formula & symmetry & system & theory & remark & result & expt. \\
\hline
WMnSr2O6 & P2_1/c & +2.4% (100) biaxial strain, out-of-plane dimension fixed & CHGNet 0.3.0 (machine-learned potential) & not the ground state & energy relative to the unstrained structure 10.59 meV atom⁻¹; mean biaxial stress (tension positive) 5.094 GPa & - \\
ScBr2I & C2/m & (001) in-plane biaxial strain of -1.2% & HSE06+D3 & - & maximum first-shell I–neighbour separation r_max 2.870 Å; strain perpendicular to the (001) plane 0.582 % & - \\
Ta2TiS2Se4 & P3m1 & - & TM & - & calculated band-gap energy 0.00 eV & - \\
molybdenum diselenide & P2_1/m & -3.6% (001) biaxial strain, out-of-plane dimension fixed & HSE06+D3(BJ) & - & calculated band-gap energy 0.00 eV & unstrained MoSe2 (2H, P63/mmc): band gap = 1.1 eV (indirect, bulk) \\
Ta5Rh & Cmmm & +1% uniaxial strain along [100] & PET-OMAD-S (machine-learned potential) & - & energy relative to the unstrained structure 0.638 meV atom⁻¹; uniaxial stress σ (positive in tension) 1.207 GPa & - \\
NiPdCo2Fe4 & P4mm & - & LDA (VWN) & - & net magnetization 1.89 μB per atom & - \\
FeN3O3Br & P6_3mc & pressurized to 3 GPa & LDA & - & mean atomic volume 14.0 Å³ per atom & - \\
TaGeAs & P4/nmm & - & PET-OMat-S (machine-learned potential) & - & minimum optical phonon frequency ω_min at the Γ point (imaginary modes negative) 96.24 cm-1 & - \\
krypton & Fm-3m & pressurized to 4 GPa & HSE06+D3 & - & mean atomic volume 33.5 Å³ per atom & - \\
ThCr2Si2-type Co2SmP2 & - & uniaxial [001] strain of +1.6% & SevenNet-0 (machine-learned potential) & - & mean atomic volume 14.5 Å³ per atom & - \\
L21 AlCo2Nb & - & uniaxial [001] strain of -1.5% & vdW-DF2 & - & DOS within ~0.2 eV of EF 0.300 states/eV per atom; mean Fermi speed 3.453 10⁵ m/s; spin polarisation in the vicinity of the Fermi level 86.00 %; largest atomic spin magnetic moment 1.016 Bohr magnetons; energy relative to the unstrained structure 1.689 meV atom⁻¹; uniaxial stress σ (positive in tension) -2.550 GPa & unstrained AlCo2Nb (Fm-3m): ordered moment = 0.67 μB (for Co) \\
Pd3PtP & C2/m & (001) in-plane biaxial strain of +2% & r²SCAN & - & calculated band-gap energy 0.00 eV & - \\
AgFeSnSe4 & Imma & - & HSE06 & - & largest atomic spin magnetic moment 1.361 Bohr magnetons & - \\
NbY3O7 & Cmcm & - & r²SCAN & - & orientationally averaged effective hole mass (harmonic average) 2.023 m_e & - \\
Cr2Lu2C3 & C2/m & (100) in-plane biaxial strain of +0.8% & r²SCAN & - & mean atomic volume 12.8 Å³ per atom & - \\
gold trichloride & P2_1/c & - & rev-vdW-DF2 & - & electron effective mass m* 1.77 m_e & - \\